Measurements on bulk WMoSe4 (alloy, P63/mmc) find a smallest direct gap of 1.6 eV (80 K, reflectance). PBE+D3(BJ) gives a nanosheet of WMoSe<sub>4</sub> (space group C2/m, #12) (layer number N = 1) a calculated E<sub>g</sub>^dir of 1.520 eV.
In experiments on bulk ZnSnAs2 (I-42d), the band gap is 0.7 eV (polycrystal, thermal gap from Arrhenius slope of high-temperature conductivity). DFT (PBE) gives the (11-20) face of zinc tin arsenide (ZnSnAs<sub>2</sub>) (space group P3m1, #156) (slab thickness = 6.3 Å) (remark: doubtful: the gap is so narrow that the bands may be crossed or inverted) a calculated E<sub>g</sub>^dir of 0.469 eV.